First-principles data

cubic K₂AgTiF₆ (Fm-3m) by PBEsol (remark: doubtful: the cells may be in different spin or electronic states, so their differences needn't come from the stated change) -> V/N 16 Å³ per atom
Sn2GeS3 (P-3m1) by SevenNet-l3i5 (machine-learned potential) -> V/N 23 Å³ per atom
monoclinic Ti₄MoAl₃ (Cm), under biaxial strain of -1% in the (100) plane by PBE -> density of states N(E) averaged over approximately E_F ± 0.2 eV 0.798 states/eV per atom
orthorhombic SnGeC₂O₈ (Cmm2), cell parameters taken from SnGeSi₂O₈ by HSEsol -> calculated minimum vertical band gap 4.534 eV
orthorhombic gallium niobate (Cmmm) by PBEsol -> V/N 11 Å³ per atom; vs lab value: GaNbO4 (C2): volume 12.59 Å³/atom (diffraction)
orthorhombic PZT 50/50 (Amm2), [100] axis strained by +2%, remaining dimensions unchanged by vdW-DF-C09 -> average electron effective mass 0.31 m_0
orthorhombic Pt₃Ni₃Si₂ (Pmmm) by r²SCAN -> density of states N(E) averaged over approximately E_F ± 0.2 eV 0.433 states/eV per atom
monoclinic Hg₂ZnTe₃ (C2), under biaxial strain of +2% in the (001) plane by GW (G0W0@PBE) -> calculated minimum vertical band gap 1.357 eV
MgCdZn4O6 (P2/m), -0.8% biaxial strain in the (001) plane by HSE06@PBE -> calculated minimum vertical band gap 2.752 eV
Mo8Se3Te (P3m1) by r²SCAN+D3(BJ) -> enthalpy of formation 0.3 eV per atom
monoclinic Ag₂GaAlO₄ (P2/m), under 7.5 GPa by PBE (remark: doubtful) -> harmonic mean of the directional hole effective masses 0.709 m_0
chalcopyrite CuTlSe₂, (001)-plane biaxial strain: +1.5%, cell clamped out of plane by PBEsol -> strain energy per atom 3.834 meV atom⁻¹, half-trace of the in-plane stress tensor (compression negative) 1.690 GPa
hexagonal Ta₂VC₃ (P-6), cell parameters taken from Ta₂VN₃ by vdW-DF-cx -> density of states N(E) averaged over approximately E_F ± 0.2 eV 0.619 states/eV per atom
orthorhombic WMoN₂ (Imm2) by PBE -> density of states N(E) averaged over approximately E_F ± 0.4 eV 0.552 states/eV per atom, total energy minus that of the P-6m2 configuration in which 25% of pairs are unlike 4.491 meV atom⁻¹
tetragonal Pb₂TiSnO₆ (P4/mmm), under 5 GPa by PBE -> relative change in volume ΔV/V_0 -2.917 %
trigonal Ga₄TeSe₃ (P3m1), +1.5% axial strain in the [11-20] direction by rVV10 -> V/N 27 Å³ per atom
Ir4Cd (R-3m), +0.75% biaxial strain in the (0001) plane by r²SCAN -> density of states N(E) averaged over approximately E_F ± 0.2 eV 0.891 states/eV per atom, strain energy per atom 3.160 meV atom⁻¹, half-trace of the in-plane stress tensor (compression negative) 4.409 GPa
Sr2HfSnO6 (I4/m) by SevenNet-0+D3(BJ) (machine-learned potential) -> V/N 14 Å³ per atom
CaBe2N2 (P-3m1) by PET-MAD-S 1.6 (machine-learned potential) (remark: without LO-TO splitting) -> top zone-centre optical mode 848 cm^-1
K2AgInF6 (Fm-3m) by PBEsol (remark: without LO-TO splitting) -> top zone-centre optical mode 502 cm^-1
tetragonal MgLuIn₃Zn₃ (P-4m2) by PBE -> density of states N(E) averaged over approximately E_F ± 0.2 eV 0.368 states/eV per atom
hexagonal Y₅AlN₆ (P-6m2) by PET-OMat-S (machine-learned potential) -> V/N 16 Å³ per atom
AlBP2 (P-3m1) by r²SCAN+rVV10 -> enthalpy of formation 0.1 eV per atom
orthorhombic SrTiO₂Se (Pmm2) by r²SCAN -> minimum optical phonon frequency ω_min at the Γ point (imaginary modes negative) -125.8 cm^-1